Simulation summary

Zn2MoO4(TeO3) [P21], on the r2SCAN structure / CAM-B3LYP / computed bandgap: 7.88 eV
KSi2P3 [C2/c, monoclinic], r2SCAN-optimized structure / CAM-B3LYP / computed smallest direct gap: 4.56 eV
GdRh2 [Fd-3m] / DFT-PBEsol / mean atomic volume: 17.3 Å³/atom
BaEr2ZnO5 [Pnma, orthorhombic] / B3LYP / unit-cell parameter a: 12.348 Å / lattice parameter b: 5.717 Å / unit-cell parameter c: 7.107 Å; vs experimental value: a = 12.262, b = 5.681, c = 7.032 Å (diffraction, on the paper's own axes)